Crystal, Symmetry, System, Theory, Result, expt.
rock-salt TiN, Fm-3m, -, GGA-PBEsol, length of lattice vector a 4.206 Å; theoretical density 5.522 g/cm³; average distance from each atom to its closest neighbor 2.103 Å, "a = 4.242 Å (cubic), density = 5.44 g/cm³ (cubic, theoretical density)"
bulk Janus 2H-MoSSe, -, "biaxial ε∥ = -1%, (0001) plane", rev-vdW-DF2, cell volume per atom 18.8 Å³/atom, -
L12 LuPt3, Pm-3m, -, optB86b-vdW, cell volume per atom 16.7 Å³/atom, volume = 16.33 Å³/atom (diffraction)
ε-FeSi, P213, at 1.5 GPa, PET-OMAD-S (machine-learned potential), directionally averaged lattice thermal conductivity κL at 300 K 16.14 W/m-K; isotropic average of the lattice thermal conductivity tensor at 300 K in the absence of isotopic disorder 16.35 W/m-K, FeSi (P213) at ambient pressure: thermal conductivity = 10.1 W/(m K) (293 K)